First-principles data

Within PBEsol, Ni6SiGe in P4/mmm (+2% uniaxial strain along [100]) is found to have an energy relative to the unstrained cell of 3.052 meV/atom and a uniaxial stress, positive in tension of 4.734 GPa. Cs1 F6 K1 Se1 in P312 was studied in DD-RSH-CAM, where its calculated band gap equals 9.0 eV. O6 Sc2 Ti1 V1 in R3 was studied in r²SCAN+rVV10 (remark: not the ground state), where its magnetic moment equals 0.3 μB/atom. Al1 Zn7 in Fm-3m was studied in WC, where its calculated band gap equals 0.0 eV. O1 Sn1 Ti3 in Pm-3m was studied in PBEsol, where its density of states within about 0.2 eV of the Fermi level equals 1.268 states/eV per atom, its spin polarisation near the Fermi level equals 3.81 %, its shear modulus (Hill average) equals 33.99 GPa, its Young's modulus (Hill average) equals 95.03 GPa, its elastic constant C11 equals 180.7 GPa and its elastic constant C12 equals 142.1 GPa. Co2NiSn in P4/mmm was studied in LDA (remark: doubtful: it relaxed to a cell whose proportions differ from the given one's by over 8%), where its magnetic moment equals 0.5 μB/atom. Al2 Au2 Sr1 in P4/nmm was studied in WC, where its calculated band gap equals 0.0 eV. Within r²SCAN, Ge1 Mg4 O5 in I4/mmm (P = 15 GPa) is found to have a change in volume of -7.925 %. In experiments on NiTiO3 (R-3) at ambient pressure, the saturation moment per atom is 0.446 μB (in a saturating field, 1.5 K, pulsed-field magnetisation). ilmenite NiTiO3 in R-3 (at 4 GPa) was studied in r²SCANh, where its magnetic moment equals 0.4 μB/atom. O7 Sn2 Ta2 in C2/m was studied in LAK, where its hole mass (harmonic mean over directions) equals 0.914 m_e. Within r²SCAN, Ni1 O4 V1 in P2/c (P = 3 GPa) is found to have a magnetic moment of 0.2 μB/atom. C10H6Cl2CuI4N2 in P-1 was studied in LDA+U, where its magnetic moment equals 0.0 μB/atom. Bi1 Cd2 O6 Sb1 in R-3 was studied in HLE17, where its onset of strong absorption (10 per μm) equals 3.153 eV, its reflectance at 589 nm equals 15.33 %, its refractive index at 589 nm equals 2.287, its extinction coefficient at 589 nm equals 0.000, its refractive index at 193 nm equals 2.156 and its extinction coefficient at 193 nm equals 1.051. Within LDA, N in P42/mnm (remark: doubtful) is found to have a hole mass (harmonic mean over directions) of 4.357 m_e. Al1 Rh2 Ti1 in Fm-3m was studied in r²SCAN, where its volume equals 14 Å³/atom. F1 Mn1 Te5 in P-1 was studied in SCAN+rVV10, where its density of states within about 0.2 eV of the Fermi level equals 0.265 states/eV per atom, its spin polarisation near the Fermi level equals 55.17 % and its largest spin moment on one atom equals 4.268 μB. Within PBEsol, Al4 Ga3 In1 P8 in R3m is found to have a hole mass (harmonic mean over directions) of 0.376 m_e. Cd2Hg2STe3 in P3m1 (+1% biaxial strain in the (0001) plane) was studied in PBEsol, where its volume equals 32 Å³/atom. CsAgCdTe2 in I-4m2 was studied in BLYP, where its volume equals 39 Å³/atom. Within PBEsol, FePd4Ni4 in I4/mmm (+3% biaxial strain in the (110) plane) is found to have a density of states within about 0.2 eV of the Fermi level of 1.063 states/eV per atom, a spin polarisation near the Fermi level of -67.51 %, a largest spin moment on one atom of 3.109 μB, an energy relative to the unstrained cell of 13.39 meV/atom and a mean in-plane stress, positive in tension of 5.409 GPa. Within PET-OMAD-S (machine-learned potential), TiTa2SnC4 in R3m (remark: without LO-TO splitting) is found to have a highest zone-center phonon of 692 cm-1. Within HSE06, Rh4LiGaGe2 in P4/mmm is found to have a calculated band gap of 0.0 eV. Within r²SCAN, Co2 Ni3 Pd3 in Pmmm is found to have a volume of 13 Å³/atom. Al1 Fe2 Ga1 Rh2 Ti2 in P-4m2 was studied in r²SCAN+rVV10, where its volume equals 13 Å³/atom. Measurements on KGaSnS4 (cubic, Pa-3) find a band gap of 2.1 eV. KGaSnS4 in I-4 was studied in HSE06, where its calculated smallest direct gap equals 3.623 eV and its hole mass (harmonic mean over directions) equals 1.304 m_e. Au5 Bi1 in P2/m was studied in HSE12 (remark: doubtful: it relaxed to a cell whose proportions differ from the given one's by over 8%), where its volume equals 19 Å³/atom. Within HSE06, Fe6Sc2N in P4/mmm (on the lattice of Fe6Ga2N) is found to have a largest spin moment on one atom of 2.513 μB. Within EAM (force field), Ti3Mo4 in I4/mmm (+1.6% biaxial strain in the (001) plane) is found to have an energy relative to the unstrained cell of 7.295 meV/atom and a mean in-plane stress, positive in tension of 4.471 GPa. Cl6 Rb1 Ta1 in C2/m was studied in BLYP+U (remark: doubtful), where its electron effective mass equals 1.79 m_e. silicon mononitride in Pnnm (P = 8 GPa) was studied in PBEsol, where its electron effective mass equals 0.55 m_e. Bi1 Cd2 Cs2 P1 in P4mm (constrained to the Cs2Cd2AsBi lattice) was studied in r²SCAN, where its density of states within about 0.2 eV of the Fermi level equals 0.079 states/eV per atom. Ge2 O4 Sn1 in C2/m was studied in OFR2, where its hole mass (harmonic mean over directions) equals 1.042 m_e.